DFT results

Al6N3P2As in Pmm2 | hybrid DFT (HSE06) (remark: doubtful: it includes the strain energy of another functional's geometry) | formation energy per atom: -0.5 eV atom⁻¹
Sr2CdGeN in P21/m, (001) biaxial strain, ε = -1% | r2SCAN+D3(BJ) | atomic volume: 24 Å³ per atom
Zr2Co3NiSi4 in P-4m2 | DFT-PBEsol | compression modulus: 190 GPa
KVN2 in Fd-3m, on the lattice of RbVN2 | hybrid DFT (HSE06) | computed Eg: 1.3 eV
Ag3CuSe2 in Ibam | hybrid DFT (HSE06) (remark: doubtful: it includes the strain energy of another functional's geometry) | formation energy per atom: -0.2 eV atom⁻¹
MgSc2SnN4 in Pmm2 | DFT-PBEsol | lowest zone-center optical phonon frequency (negative if imaginary): 83.72 cm-1
MnAlB in Cmmm | DFT (r2SCAN) (remark: doubtful) | cell parameter along the b axis: 16.67 Å
SrFeBi2O6 in R3, +1% uniaxial strain parallel to [0001] | DFT (r2SCAN) | atomic volume: 15 Å³ per atom
Cu3Ga3Se4Te2 in Cm | r2SCAN+D3(BJ) | atomic volume: 25 Å³ per atom
C12H12N2S2 in P-1, at 3 GPa | r2SCAN+D3(BJ) | atomic volume: 9 Å³ per atom
Sn2Ge11Si in R3m | PET-MAD-S 1.6 (machine-learned potential) | atomic volume: 24 Å³ per atom
Ca2TiSnO6 in Fm-3m | DFT-PBEsol | formation energy per atom: -2.7 eV atom⁻¹
monoclinic niobium ditelluride, +1.5% uniaxial strain parallel to [010] | SevenNet-l3i5 (machine-learned potential) | strain energy Es: 0.870 meV atom⁻¹ | σ_uniaxial (tensile > 0): 0.652 GPa
In2GaAl2P5 in I-4m2 | DFT (r2SCAN) (remark: doubtful) | average electron effective mass: 0.33 mₑ
InGeP in P63mc, -4.5% biaxial strain in the (11-20) plane | DFT-PBEsol | density of states within about 0.2 eV of the Fermi energy: 0.333 states/eV per atom | mean in-plane normal stress in the tension-positive convention: -2.369 GPa
Fe6AlSnC2 in Fm-3m | DFT-PBEsol (remark: without LO-TO splitting) | highest phonon wavenumber at q = 0 (without LO–TO splitting): 794 cm-1
Hf4FeCuP2 in Pm | BEEF-vdW (remark: doubtful: it includes the strain energy of another functional's geometry) | formation energy per atom: -0.8 eV atom⁻¹
zinc telluride, shear strain of +3.38% between the [110] and [001] directions | SG4 | computed Eg: 1.2 eV [experiment: unstrained ZnTe (F-43m): band gap 2.39 eV (2 K)]
rhombohedral graphite (carbon) in R-3m, +1.5% uniaxial strain parallel to [11-20] | r2SCAN+rVV10 | strain energy Es: 6.261 meV atom⁻¹ | σ_uniaxial (tensile > 0): 15.39 GPa
CH3F2NOS in P-1, at 2 GPa | r2SCAN+D3(BJ) | length of lattice vector a: 4.852 Å | cell parameter along the b axis: 6.019 Å | unit-cell parameter c: 6.643 Å | crystal density: 2.172 g/cm3 | mean NN distance: 1.308 Å | smallest first-neighbour distance of oxygen: 1.414 Å [experiment: CH3F2NOS (P-1): a = 5.22, b = 6.383, c = 7.041 Å (single crystal, 140 K, single-crystal X-ray diffraction, on the paper's own axes)]
CoFe7B4 in Amm2 | PET-OMat-S (machine-learned potential) | shear modulus (VRH average): 123.7 GPa | E_VRH: 315.1 GPa | Poisson's ratio (Hill): 0.274 | longitudinal acoustic velocity (polycrystalline average): 7.232 km s⁻¹ | polycrystalline shear wave velocity: 4.036 km s⁻¹ | θD^el: 643.5 K
C5H5NO in P41212 | r2SCAN+D3(BJ) | computed Eg: 3.4 eV
Sn2PtSe6 in C2/m, (001) biaxial strain, ε = -1% | hybrid DFT (HSE06) | computed min. direct gap: 1.596 eV
TiPt2Al in Fm-3m | DFT (LDA) | atomic volume: 15 Å³ per atom
AuCu3Sn4 in P-3m1, -1% uniaxial strain along [11-20] | DFT (r2SCAN) | length of lattice vector a: 4.208 Å | unit-cell parameter c: 10.31 Å | crystal density: 9.132 g/cm3 | mean NN distance: 2.619 Å | smallest first-neighbour distance of tin: 2.698 Å | maximum first-shell bond length around tin: 2.834 Å
Ba3Au4In2 in C2/m | PET-OMAD-S (machine-learned potential) | compression modulus: 46 GPa
Pd4Cu5 in I4/mmm | DFT (r2SCAN) | density of states within about 0.2 eV of the Fermi energy: 0.482 states/eV per atom
Ti2Sn2S5Se3 in P3m1 | DFT (r2SCAN) (remark: doubtful: it includes the strain energy of another functional's geometry) | formation energy per atom: -0.9 eV atom⁻¹
Co3Cu3Sn2 in Pmmm, +2% uniaxial strain parallel to [010] | DFT-PBEsol | density of states within about 0.2 eV of the Fermi energy: 1.013 states/eV per atom | spin polarization near EF: -46.11 % | largest atomic spin magnetic moment: 0.930 Bohr magnetons | strain energy Es: 1.814 meV atom⁻¹ | σ_uniaxial (tensile > 0): 1.993 GPa
FePdCu2 in I-4m2, spins parallel | HISS | density of states within about 0.4 eV of the Fermi energy: 0.254 states/eV per atom | spin polarization near EF: -21.34 % | largest atomic spin magnetic moment: 3.504 Bohr magnetons
Ir8Ni in I4/mmm, +1.5% uniaxial strain parallel to [100] | DFT (LDA) | density of states within about 0.2 eV of the Fermi energy: 1.103 states/eV per atom
Y2FeMoCSi2 in Cm | r2SCAN+rVV10 | density of states within about 0.2 eV of the Fermi energy: 0.603 states/eV per atom